Calculated properties

Sr4Cu4TeSSe4 (P-1); MACE-MPA-0 (machine-learned potential); volume: 26.1 A^3/atom
La2TaN3O (Immm); HSE; softest optical mode frequency at q = 0 (negative if unstable): -146.1 cm⁻¹
Bi$_{3}$SbV$_{4}$O$_{16}$ (P2), (100) biaxial strain, ε = -1.6%; r²SCAN; theoretical E$_{g}$ (direct): 2.116 eV
Ce4Pt3Au (Pmm2), on the lattice of La4Pt3Au; LDA+SOC; magnetic moment: 0.27 Bohr magnetons per atom
ordered GaAs$_{0.5}$P$_{0.5}$ (Pmc2$_{1}$); DFT-LDA; theoretical E$_{g}$ (direct): 0.843 eV; vs observed: GaAs0.5P0.5 (alloy, F-43m): smallest direct gap 2.04 eV (polycrystal, 1e+17 carriers per cm³, 300 K, electroreflectance)
MgHf2N (C2/m); r²SCAN; average nearest-neighbor distance at the 3-coordinate Hf site: 2.230 angstrom
Sr3In3Ge2TaO14 (P321); r²SCAN; electron band mass: 0.42 m_e
ordered RbO$_{4}$I$_{0.5}$Br$_{0.5}$ (I-4m2); r²SCAN; volume: 19.1 A^3/atom
barium zirconium oxide (I4/mcm); r²SCAN; compression modulus: 159 GPa
Ba$_{2}$Ag$_{2}$ZnO$_{2}$Se$_{2}$ (I4/mmm); WC; theoretical E$_{g}$ (direct): 0.191 eV
Mg$_{3}$Nb$_{6}$O$_{11}$ (P-3m1), (10-10) biaxial strain, ε = -0.75%; evGW@r2SCAN; theoretical E$_{g}$ (direct): 1.914 eV
W$_{3}$S$_{2}$Se$_{2}$Te$_{2}$ (P3m1), P3m1 ordering, 4% unlike pairs; rev-vdW-DF2; volume: 21.8 A^3/atom
Zr$_{2}$BAs (Cmcm); PET-OMat-S (machine-learned potential); compression modulus: 116 GPa
AgCuHgPbS$_{4}$ (I-4); r²SCAN; mass per unit volume: 6.178 g cm⁻³; average nearest-neighbour interatomic distance: 2.387 angstrom; lattice parameter a: 5.814 angstrom; lattice constant c: 11.25 angstrom; average nearest-neighbor distance at the 4-coordinate Pb site: 2.584 angstrom
diyttrium trisulfide (P2$_{1}$/m); GGA-PBEsol; mass per unit volume: 3.810 g cm⁻³; average nearest-neighbour interatomic distance: 2.698 angstrom; lattice parameter a: 7.345 angstrom; unit-cell edge length b: 3.990 angstrom; lattice constant c: 8.183 angstrom; cell angle beta (conventional cell): 95.16 °; vs observed: Y2S3 (δ, P21/m): density 3.87 g/cm³
ScYSe$_{3}$ (P2$_{1}$/m), cell parameters taken from ScBiSe$_{3}$; HSE; theoretical E$_{g}$ (direct): 2.118 eV
NaLi$_{2}$AgI$_{4}$ (Aem2); r2SCAN+D3(BJ)-ATM; E$_{form}$: -1.28 eV/atom
Nb$_{3}$GeO$_{6}$ (P6$_{3}$22); DFT-LDA; theoretical E$_{g}$: 0.00 eV
Nb$_{4}$HgC$_{2}$As (P-6m2); BEEF-vdW; volume: 15.3 A^3/atom
ordered Zn$_{0.2}$Cd$_{0.8}$S$_{0.6}$Se$_{0.4}$ (R3m); r²SCAN; volume: 25.6 A^3/atom
Nb6AlGa (P-4m2); GGA-PBEsol; D(E) averaged from about 0.4 eV below to about 0.4 eV above E$_{F}$: 1.227 states/eV per atom
Ba$_{3}$IrO$_{6}$ (C2/m), (010) biaxial strain, ε = +1.2%; GGA-PBEsol; average in-plane normal stress (+ tensile, − compressive): 1.708 GPa
Ti$_{3}$Ag$_{2}$ (I4/mmm); PBEsol+DMFT; maximum long-time d-shell magnetic moment in the paramagnetic phase: 0.265 Bohr magnetons; maximum short-time (τ = 0) d-shell moment: 1.700 Bohr magnetons; quasiparticle mass renormalization: 1.224
ScHfIn (P4/nmm); PET-MAD-S 1.6 (machine-learned potential); E$_{form}$: -0.27 eV/atom
TiNbCu$_{4}$Al$_{2}$ (P4/mmm); r²SCAN; lattice parameter a: 2.843 angstrom; lattice constant c: 27.10 angstrom; mass per unit volume: 6.809 g cm⁻³; average nearest-neighbour interatomic distance: 2.577 angstrom; shortest bond length from Ti to its first coordination sphere: 2.706 angstrom; longest Ti–X distance (X = first-shell neighbor): 2.843 angstrom
sulfurous anhydride (P2$_{1}$), external pressure of 1.5 GPa; SevenNet-l3i5+D3(BJ) (machine-learned potential); volume: 16.0 A^3/atom; vs observed: SO2 (Aea2) at ambient pressure: volume 18.45 Å³/atom (143 K, diffraction)
Ta$_{5}$Mn$_{4}$Co (P4/mmm); GGA-PBEsol; volume: 13.9 A^3/atom
KO$_{2}$I (C2/c); MACE-MPA-0 (machine-learned potential); E$_{form}$: -1.00 eV/atom
CuCoP$_{2}$O$_{7}$ (C2); PBEsol+SOC; magnetic moment: 0.36 Bohr magnetons per atom
ordered Mo$_{0.5}$W$_{0.5}$N (P-6m2); r²SCAN; D(E) averaged from about 0.4 eV below to about 0.4 eV above E$_{F}$: 0.547 states/eV per atom
MgNbFeAl (F-43m), cell parameters taken from MgNbRuAl; HSE; theoretical E$_{g}$ (direct): 1.522 eV; largest single-site spin moment (m$_{max}$): 0.001 Bohr magnetons
Nb$_{5}$Sn$_{3}$C (P6$_{3}$/mcm); MS0; theoretical E$_{g}$: 0.00 eV